First-principles data

Compound; Symmetry; Method; Remark; Highest optical phonon frequency at Γ [1/cm]; measured
cotunnite-type PbBr2; Pnma; r2SCAN+rVV10; without LO-TO splitting; 150; -
Ba3NiO4; R-3; r2SCAN+U; without LO-TO splitting; 581; -
Na2S2O8; P-1; DFT (r2SCAN); without LO-TO splitting; 1292; -
LaBi2O4F; P4/mmm; DFT (r2SCAN); "has imaginary modes; without LO-TO splitting"; 532; -
CuFe2InSe4; I-42m; DFT (r2SCAN); without LO-TO splitting; 225; -
BaSrInSbO6; F-43m; DFT (r2SCAN); "has imaginary modes; without LO-TO splitting"; 784; -
Si2BP; I-42d; DFT (r2SCAN); without LO-TO splitting; 764; -
BaMnO3; P63cm; r2SCAN+U; without LO-TO splitting; 669; highest zone-centre phonon 661 cm⁻¹ (at 10 K, by Raman scattering, on a polycrystal)
Ta2O5; C2/m; DFT (r2SCAN); without LO-TO splitting; 861; -
HfGe2O6; C2/c; DFT (r2SCAN); without LO-TO splitting; 979; -
BaIr4S8; C2/m; DFT (r2SCAN); without LO-TO splitting; 467; -
WMoTe3Se; P-6m2; r2SCAN+rVV10; without LO-TO splitting; 296; -
BaZn3(BO3)2F2; P-3; DFT (r2SCAN); without LO-TO splitting; 1248; -
AcHICl; R3m; r2SCAN+rVV10; without LO-TO splitting; 981; -
MnV2Se4; C2/m; DFT (r2SCAN); without LO-TO splitting; 309; -
rhombohedral LaGaO3; -; DFT (r2SCAN); without LO-TO splitting; 719; -